Calculated properties

CrFe4Rh [F-43m, no. 216] by SevenNet-0 (machine-learned potential) (remark: without LO-TO splitting) -> highest zone-center phonon 467 cm⁻¹
ZrB12 [Fm-3m], +2.4% biaxial strain in the (111) plane by HSE06 (remark: without LO-TO splitting) -> highest zone-center phonon 1080 cm⁻¹; vs expt.: unstrained ZrB12 (Fm-3m): highest zone-centre phonon = 1090 cm⁻¹ (single crystal, polarised Raman scattering)
Mg2Zn3O5 [Imm2], -3% biaxial strain in the (001) plane by r2SCAN (remark: doubtful) -> hole mass (harmonic mean over directions) 0.930 m_e
CsNaBr2 [P4/nmm, no. 129] by HSE12s (remark: doubtful) -> hole mass (harmonic mean over directions) 1.263 m_e
Sc10MnRu [P-1, no. 2] by PBEsol -> formation energy -0.08 eV per atom
LuPo [P63/mmc] by PET-MAD-S 1.6 (machine-learned potential) -> bulk modulus 50 GPa
La2CoPt3Ge4 [P-4m2], spins alternating (110) planes by r2SCAN (remark: doubtful: it includes the strain energy of another functional's geometry) -> energy relative to the ferromagnetic start -26.85 meV per Co atom
C28H16N2 [C2/c], +1.2% shear strain between [010] and [001] by r2SCAN+D3(BJ)-ATM -> energy relative to the unstrained cell 0.010 meV/atom, shear stress 0.029 GPa
K4InBrCl4 [Cm, no. 8], +1.2% biaxial strain in the (001) plane by r2SCAN -> volume 32.8 Å³ per atom
CoNi2Al8 [P-1, no. 2] by r2SCAN -> volume 14.9 Å³ per atom
C5H12Cl2N4OZn [P-1, no. 2] by r2SCAN+D3(BJ) -> lowest optical phonon at the zone centre (negative if imaginary) 37.56 cm⁻¹
TiAl2 [I4_1/amd, no. 141], +3% biaxial strain in the (001) plane, other dimensions held by TPSS -> density of states within about 0.4 eV of the Fermi level 0.482 states/eV per atom
Pb2CaB2Se6 [C2/m, no. 12] by r2SCAN -> formation energy -0.64 eV per atom
Mn2B [Fddd, no. 70], +3% biaxial strain in the (100) plane by MACE-MPA-0 (machine-learned potential) -> volume 9.3 Å³ per atom; vs expt.: unstrained Mn2B (I4/mcm): volume = 9.29 Å³/atom (diffraction)
Cr3Te4 [R-3, no. 148] by SevenNet-0 (machine-learned potential) (remark: without LO-TO splitting) -> highest zone-center phonon 242 cm⁻¹
CaHf2Pt3 [P4/mmm, no. 123] by vdW-DF2 (remark: doubtful: it includes the strain energy of another functional's geometry) -> formation energy -1.06 eV per atom
UFe3B2 [P6/mmm], +3% biaxial strain in the (0001) plane by PBEsol -> lowest optical phonon at the zone centre (negative if imaginary) 81.80 cm⁻¹
orthorhombic ZnGeN2 [Pna2_1, no. 33], -1% uniaxial strain along [001] by HLE17 -> calculated band gap 2.58 eV; vs expt.: ZnGeN2 (Pna21): band gap = 3.4 eV (vapor-liquid-solid grown, photoluminescence)
Cr3Au5 [Cmmm, no. 65] by r2SCAN (remark: not the ground state) -> lattice constant a 7.452 Å, lattice constant b 8.485 Å, lattice constant c 4.329 Å, density 13.84 g/cm³, mean distance to the nearest neighbour 2.788 Å
PbBe2ZnSe4 [Pm] by SevenNet-l3i5 (machine-learned potential) -> lowest optical phonon at the zone centre (negative if imaginary) 13.27 cm⁻¹
CaCu2In [R-3m] by HSE06 -> elastic constant C13 18.58 GPa, elastic constant C33 45.09 GPa, elastic constant C44 18.10 GPa, Poisson's ratio (Hill average) 0.260, longitudinal speed of sound in a polycrystal 3.835 km/s, transverse speed of sound in a polycrystal 2.184 km/s
Zr2Mn [I4/mmm, no. 139] by MACE-MPA-0 (machine-learned potential) -> bulk modulus 96 GPa
Ir2Ag3Cu2 [C2/m, no. 12] by MACE-MPA-0 (machine-learned potential) -> bulk modulus 127 GPa
Tl2SiSTe2 [I4mm, no. 107] by OFR2 (remark: doubtful) -> density of states within about 0.2 eV of the Fermi level 0.269 states/eV per atom